Volume: calculated and measured

### C-type Sc2O3
| source | value | notes |
|---|---|---|
| DFT-LDA | 11.39 Å³/atom | calculated |
| PBE0 | 11.85 Å³/atom | calculated |
| hybrid DFT (HSE06) | 11.85 Å³/atom | calculated |
| experiment | 11.89 Å³/atom | 296 K, diffraction |

### cubic perovskite CsPbF3
| source | value | notes |
|---|---|---|
| DFT (r2SCAN) | 22.57 Å³/atom | calculated |
| hybrid DFT (HSE06) | 23.08 Å³/atom | calculated |
| DFT (PBE) | 23.54 Å³/atom | calculated |
| experiment | 22.12 Å³/atom | diffraction |
| experiment | 21.77 Å³/atom | diffraction |

### C14H15NO5 (P1)
| source | value | notes |
|---|---|---|
| r²SCAN+rVV10 | 8.53 Å³/atom | calculated |
| experiment | 8.97 Å³/atom | 223 K, diffraction |

### RbC3O3N7 (Pca21)
| source | value | notes |
|---|---|---|
| DFT (r2SCAN) | 13.62 Å³/atom | calculated |
| experiment | 13.39 Å³/atom | 153 K, diffraction |

### CeWO4Cl (Pc)
| source | value | notes |
|---|---|---|
| DFT-LDA | 14.67 Å³/atom | calculated |
| hybrid DFT (HSE06) | 15.96 Å³/atom | calculated |
| DFT (PBEsol) | 15.25 Å³/atom | calculated |
| experiment | 15.78 Å³/atom | 298 K, diffraction |

### Na2Ba2B10O17(OH)2 (C2)
| source | value | notes |
|---|---|---|
| DFT (r2SCAN) | 10.18 Å³/atom | calculated |
| experiment | 10.20 Å³/atom | diffraction |

### NH4ScF4 (Pnma)
| source | value | notes |
|---|---|---|
| r²SCAN+rVV10 | 10.36 Å³/atom | calculated |
| experiment | 10.73 Å³/atom | 93 K, diffraction |

### rozenite (FeSO4·4H2O)
| source | value | notes |
|---|---|---|
| r²SCAN+U+rVV10 | 8.61 Å³/atom | calculated |
| experiment | 9.04 Å³/atom | diffraction |